{"compound": "PdNiSe₄", "space_group": "P2/m, no. 10", "method": "PET-OMat-S (machine-learned potential)", "ΔEf [eV/atom]": -0.3}
{"compound": "HfSSe", "system": "two-dimensional crystal, 2L, parallel orientation, S eclipsing S", "method": "PBE+D3(BJ)", "calculated energy gap [eV]": 0.6}
{"compound": "Fe2Co2NiPd", "space_group": "P3m1", "system": "1 + 1 superlattice", "method": "EAM (force field)", "arithmetic mean of the Voigt and Reuss shear moduli [GPa]": 51.58, "VRH-averaged elastic modulus E [GPa]": 139.1, "elastic tensor component C11 [GPa]": 248.3, "elastic tensor component C12 [GPa]": 115.4, "elastic tensor component C13 [GPa]": 92.51, "elastic tensor component C33 [GPa]": 282.2}
{"compound": "Nb₂S₂TeSe", "space_group": "R3m, no. 160", "system": "m/n superlattice, m = 1, n = 1", "method": "rev-vdW-DF2", "average volume per atom [Å3/atom]": 22}
{"compound": "MgCdSeS", "space_group": "Pc", "system": "2 + 2 superlattice", "method": "PBEsol", "mean interatomic distance between selenium and its 4 nearest neighbouring atoms [angstrom]": 2.594, "mean interatomic distance between sulfur and its 4 nearest neighbouring atoms [angstrom]": 2.494}
{"compound": "Cu₂RhNiAl₄", "space_group": "Pmm2, no. 25", "method": "SCAN", "calculated energy gap [eV]": 0.0}
{"compound": "Co₂Zn₂O₂TeSe", "space_group": "P3m1, no. 156", "system": "m/n superlattice, m = 1, n = 1", "method": "LAK", "spin polarisation of the electronic states near the Fermi level [%]": -67.17, "maximum local spin moment [Bohr magnetons]": 2.544}
{"compound": "ordered Ta₀.₅Nb₀.₅N", "space_group": "Imm2, no. 44", "system": "m/n superlattice, m = 1, n = 1", "method": "LDA", "direction-averaged hole mass mh (harmonic mean) [mₑ]": 0.166}
{"compound": "CdMgZn₂Se₄", "space_group": "P3m1, no. 156", "method": "PBE+D3(BJ)", "direction-averaged hole mass mh (harmonic mean) [mₑ]": 0.335}
{"compound": "WSSe", "system": "two-dimensional crystal, two monolayers stacked with a 180° twist, sulfur over hollow sites", "method": "LDA", "remark": "doubtful", "ionization energy [eV]": 4.6}
{"compound": "VSSe", "system": "two-dimensional crystal, double layer, interlayer rotation 180°, Se at the V top site", "method": "revPBE", "N(E) within ~0.2 eV of EF [states/eV per atom]": 0.496, "spin polarisation of the electronic states near the Fermi level [%]": -1.64, "maximum local spin moment [Bohr magnetons]": 0.806}
{"compound": "PdRh", "space_group": "R3̄m, no. 166", "system": "m/n superlattice, m = 1, n = 1", "method": "r²SCAN", "N(E) within ~0.4 eV of EF [states/eV per atom]": 1.537}
{"compound": "ScSbTe₃", "system": "two-dimensional crystal", "method": "HSE06", "remark": "doubtful", "ionization energy [eV]": 4.8}
{"compound": "AlBSb2", "space_group": "P-4m2", "method": "MACE-MPA-0 (machine-learned potential)", "ΔEf [eV/atom]": 0.2}
{"compound": "Co₂AgPd", "space_group": "P6̄m2, no. 187", "system": "m/n superlattice, m = 1, n = 1", "method": "PBEsol", "magnetic moment per atom [μ_B/atom]": 1.0}
{"compound": "platinum diselenide", "system": "two-dimensional crystal, double layer, interlayer rotation 180°, Se over a subsurface Se site", "method": "HSEsol", "remark": "doubtful", "electron affinity (EA) [eV]": 4.4}
{"compound": "lead", "space_group": "Fm3̄m, no. 225", "method": "PBEsol", "average volume per atom [Å3/atom]": 30, "observed": "volume = 30.33 Å³/atom (diffraction)"}
{"compound": "WMoSe₂S₂", "space_group": "P6̄m2, no. 187", "system": "m/n superlattice, m = 2, n = 2", "method": "B3LYP", "calculated energy gap [eV]": 1.7, "observed": "WMoSe2S2 (alloy, P63/mmc): optical gap = 1.74 eV (nanostructure, UV-Vis absorbance)"}
{"compound": "LiBiO3", "space_group": "R-3c", "method": "PW91", "remark": "doubtful", "direction-averaged hole mass mh (harmonic mean) [mₑ]": 3.081}
{"compound": "CdCl2", "system": "sheet, two layers, turned 180°, Cl over Cl", "method": "LDA", "electron affinity (EA) [eV]": 4.6}
{"compound": "WSTe", "system": "two-dimensional crystal, parallel bilayer, S-on-W stacking", "method": "PBE+D3(BJ)", "remark": "doubtful", "electron affinity (EA) [eV]": 3.0}
{"compound": "InGaSSe", "system": "two-dimensional crystal, double layer, interlayer rotation 180°, S at the Se top site", "method": "vdW-DF2", "calculated energy gap [eV]": 1.3}
{"compound": "MnFe₃Ni₃Co", "space_group": "Pmm2, no. 25", "system": "m/n superlattice, m = 2, n = 2", "method": "PBEsol", "average volume per atom [Å3/atom]": 11}
{"compound": "In2MnNi", "space_group": "P4/mmm", "method": "LDA", "N(E) within ~0.4 eV of EF [states/eV per atom]": 0.587, "spin polarisation of the electronic states near the Fermi level [%]": -24.77, "maximum local spin moment [Bohr magnetons]": 3.546}
{"compound": "A15 niobium-germanium", "method": "r²SCAN", "ΔEf [eV/atom]": -0.3}
{"compound": "Sc2AlGaN4", "space_group": "P4/mmm", "system": "2 + 2 superlattice", "method": "PBE", "average volume per atom [Å3/atom]": 11}
{"compound": "Co2Ni2Si3Ge", "space_group": "Pm", "method": "PBEsol", "N(E) within ~0.4 eV of EF [states/eV per atom]": 0.383}
{"compound": "indium monotelluride", "system": "two-dimensional crystal, 2L, parallel orientation, Te eclipsing Te", "method": "LDA", "electron affinity (EA) [eV]": 4.0}
{"compound": "ordered In₀.₅Ga₀.₅S", "system": "two-dimensional crystal", "method": "PBE+D3(BJ)", "unit-cell parameter a [angstrom]": 3.721, "mean NN distance [angstrom]": 2.444, "thickness between the outermost atoms [angstrom]": 4.950}
{"compound": "ordered Cd₀.₅Zn₀.₅O", "space_group": "P4/mmm, no. 123", "method": "PBE", "remark": "doubtful: it includes the strain energy of another functional's geometry", "ΔEf [eV/atom]": -1.0}
{"compound": "molybdenum disulfide", "system": "two-dimensional crystal, bilayer, 180° twist, S on top of S", "method": "LDA", "ionization energy [eV]": 6.0}
{"compound": "gallium selenide", "system": "two-dimensional crystal", "method": "HSE06", "electron affinity (EA) [eV]": 3.4}